Calculations on U3As4 [I-43d] with r2SCAN yield an electronic DOS in a window of about ±0.4 eV centered on the Fermi energy of 0.937 states/eV per atom, a spin polarisation of the electronic states near the Fermi level of 89.56 % and a largest on-site spin moment of 2.055 μ_B. Experiment gives it an ordered moment of 1.82 μB (for U, neutron diffraction).
With HSE06, we obtain for the CsHgBrI₂ (1 1 0) surface [P2₁/m] (10.2 Å film) an EA of 3.44 eV.